First-principles data

With MACE-MPA-0 (machine-learned potential), we obtain for ordered MgS0.8Se0.2 [R3m, #160] a frequency of the lowest Γ-point optical mode (negative values denote imaginary frequencies) of 42.09 1/cm.
With MACE-MPA-0+D3(BJ) (machine-learned potential), we obtain for ordered Zr0.5Ti0.5S2 [P-3m1, #164] (under +1.8% shear between [0001] and [1-100]) a frequency of the lowest Γ-point optical mode (negative values denote imaginary frequencies) of 27.39 1/cm.
With PBEsol, we obtain for rock-salt caesium fluoride [Fm-3m, #225] (+1.5% biaxial strain parallel to (001)) a frequency of the lowest Γ-point optical mode (negative values denote imaginary frequencies) of 100.4 1/cm, an ε∞ (isotropic average) of 2.387, a long-wavelength index of refraction (isotropic average) of 1.545 and a birefringence n∥ − n⊥ relative to the optic axis of 0.007. Experimentally, unstrained CsF (Fm-3m) has an electronic permittivity of 2.16 (293 K) and a refractive index of 1.48 (emission peak 390 nm).
Calculations on CsCl-type CsBr [Pm-3m] (+1.2% biaxial strain in the (110) plane) with LDA yield a frequency of the lowest Γ-point optical mode (negative values denote imaginary frequencies) of 74.99 1/cm.
With PET-OMAD-S (machine-learned potential), we obtain for quartz (silicon dioxide) [P3121, #152] (+2.25% biaxial strain parallel to (0001)) a frequency of the lowest Γ-point optical mode (negative values denote imaginary frequencies) of 108.3 1/cm.
Calculations on In6As5Sb [Cm, #8] with PET-OMat-S (machine-learned potential) yield a frequency of the lowest Γ-point optical mode (negative values denote imaginary frequencies) of 31.54 1/cm.
Calculations on Hf2TiVO8 [Cm, #8] with CHGNet 0.3.0+D3(BJ) (machine-learned potential) yield a frequency of the lowest Γ-point optical mode (negative values denote imaginary frequencies) of -34.01 1/cm.
Calculations on ordered SrZr0.5Hf0.5O3 [I4/m, #87] with MACE-MPA-0 (machine-learned potential) yield a frequency of the lowest Γ-point optical mode (negative values denote imaginary frequencies) of -84.95 1/cm.
With r2SCAN, we obtain for a sheet of GeBi2Te4 (under an in-plane biaxial strain of +1%) a frequency of the lowest Γ-point optical mode (negative values denote imaginary frequencies) of -27.14 1/cm.
Calculations on NaGa4 [I4/mmm, #139] ((001)-plane biaxial strain: -3.6%, cell clamped out of plane) with PBE yield a frequency of the lowest Γ-point optical mode (negative values denote imaginary frequencies) of 71.82 1/cm.
Calculations on hexagonal chromium disilicide (-1.5% biaxial strain parallel to (0001)) with LDA yield a frequency of the lowest Γ-point optical mode (negative values denote imaginary frequencies) of 214.8 1/cm.
With PBE, we obtain for Mn2HgSn [Pmmm, #47] (remark: not the ground state) a frequency of the lowest Γ-point optical mode (negative values denote imaginary frequencies) of 53.42 1/cm.
With LDA, we obtain for ordered Sn0.5Ge0.5S [Pmn21, #31] (under 2 GPa pressure) a frequency of the lowest Γ-point optical mode (negative values denote imaginary frequencies) of 54.77 1/cm.
With PBEsol, we obtain for Ta3VO10 [Amm2, #38] (remark: doubtful: the cell's symmetry or starting geometry may have kept it from a lower structure) a frequency of the lowest Γ-point optical mode (negative values denote imaginary frequencies) of -107.5 1/cm, an ε∞ (isotropic average) of 4.730 and a long-wavelength index of refraction (isotropic average) of 2.175.
Calculations on HfTiVN3 [P3m1] with PET-OMAD-S (machine-learned potential) yield a frequency of the lowest Γ-point optical mode (negative values denote imaginary frequencies) of 129.2 1/cm.
Calculations on a sheet of WSSe (under an in-plane biaxial strain of +1.2%) with r2SCAN yield a frequency of the lowest Γ-point optical mode (negative values denote imaginary frequencies) of 201.0 1/cm.